DFT results

At the r2SCAN level, AgTaO3 (space group Pnma) shows a volume of 12 Å^3/atom. In experiments on AgTaO3 (R3c), the volume is 12.10 Å³/atom (diffraction).

At the r2SCAN level, GdH9C6O9 (space group P21, #4) (remark: the magnetic order is undecided) shows a net spin moment of 0.3 μ_B/atom.

According to HSE06, BiKO6PbTe (space group R3, #146) has a calculated smallest direct band-gap energy E_g,dir of 4.28 eV and a calculated band gap in the presence of spin-orbit coupling of 3.69 eV.

At the r2SCAN level, the (001) face of Os3Pr2 (space group Immm, #71) shows a r2SCAN E_ads(N2, molecular) of -0.42 eV.

At the r²SCAN+rVV10 level, the (100) face of BiIn2Sn (space group P4mm, #99) shows an E_surf of 0.5 J/m2.

According to r²SCAN+rVV10, AlNaP2Sn (space group R3m, #160) has a net spin moment of 0.0 μ_B/atom.

According to r2SCAN, AsBiO3 (space group P21/c, #14) has a volume of 16 Å^3/atom.

At the a learned potential (on structures that it relaxed and DFT didn't) level, mullite-type Al4Bi2O9 (ion: O, by: vacancy, directions: 1) shows a MLIP migration energy for vacancy-mediated O diffusion along the most favorable pathway of 1.55 eV.

At the r²SCAN+rVV10 level, Al7Ge2P7 (space group R3m, #160) shows a volume of 21 Å^3/atom.

At the r2SCAN level, GaKO4Ti (space group I-4, #82) shows an incompressibility of 39 GPa.

At the DD-r²SCANH with spin-orbit coupling level, Ca3LaH9 (space group Cm) shows a calculated bandgap energy of 2.3 eV.

At the PBEsol level, the (001) face of NV2Zn (space group Cmcm, #63) shows an E_surf of 1.9 J/m2.

According to r2SCAN, Co3ErSi2 (space group Imma, #74) has a ρ of 8.46 g/cm³, a decomposition energy (negative if stable) of 15 meV/atom and a density of states at the Fermi energy of 0.28 per eV per atom.

According to r2SCAN, Ga5Os2Si (space group Pnnm, #58) has a heat of formation of -0.2 eV/atom.

According to r2SCAN, the (103) face of BaFMgSb (space group P4/nmm, #129) has an E_surf of 0.6 J/m2.

According to r2SCAN, Fe2VAl (space group P4/mmm) has a G of 165 GPa and a Young's modulus of elasticity of 401 GPa.

At the r2SCAN level, AlB6O18Sr6Y (space group R-3, #148) shows a ρ of 4.25 g/cm³, a decomposition energy (negative if stable) of -20 meV/atom and a cohesive energy of 6.49 eV/atom.

According to r²SCAN+U, Ca3MoO6 (space group R-3, #148) has an incompressibility of 117 GPa.

According to r2SCAN, N11Ni34Zn12 (space group Cmmm, #65) has a volume of 10 Å^3/atom.

At the r²SCAN+U level, a neutral O vacancy defect in Ba3Fe2O7 (space group I4/mmm, #139) shows a ΔM_tot per vacancy of 2 μ_B.

According to r2SCAN, the (001) face of In3MgN2Ni8 (space group P2/m, #10) has a r2SCAN E_ads(CO2, molecular) of -0.72 eV.

According to r2SCAN, Co2Ga10HTi2 (space group I4mm, #107) (nonmagnetic calculation) has a ρ of 7.14 g/cm³, a cohesive energy of 3.53 eV/atom and a density of states at the Fermi energy of 0.325 per eV per atom.

At the r²SCANh level, BaCuLaO6Ti (space group P4/mmm, #123) shows a heat of formation of -2.8 eV/atom.

At the r²SCAN+U+rVV10 level, the (001) face of Mo3O15W2 (space group P21, #4) shows an E_surf of 0.4 J/m2.

According to revTPSS, CGe7In8O28 (space group Cm, #8) has a net spin moment of 0.0 μ_B/atom.

According to r2SCAN, B20 AuBe has a net spin moment of 0.0 μ_B/atom.

At the r2SCAN level, gamma-aluminium oxyhydroxide (space group Cmc21, #36) shows an incompressibility of 111 GPa. In experiments on AlO(OH) (Pmn21), the bulk modulus is 152 GPa (powder, static compression).

According to r2SCAN, samarium tantalum oxynitride (space group Pmn21, #31) has a decomposition energy (negative if stable) of 18 meV/atom.

At the r2SCAN level, a neutral W vacancy defect in beryllium tungstate (space group Pm-3n, #223) shows a ΔM_tot per vacancy of 2 μ_B.

According to r2SCAN, PbZr2TiO8 (space group I-42m) has a net spin moment of 0.0 μ_B/atom.

According to r2SCAN, the (130) face of AcGaO3 (space group Imma, #74) has an E_surf of 1.4 J/m2.

At the r2SCAN level, TaMnSb (space group P4/nmm) shows a largest local moment of 3.96 μ_B, a saturation magnetization of 0.00 T, a magnitude of the spin polarization at the Fermi level of 0.00 % and an E(lowest non-FM order) − E(FM) of -101 meV per magnetic atom.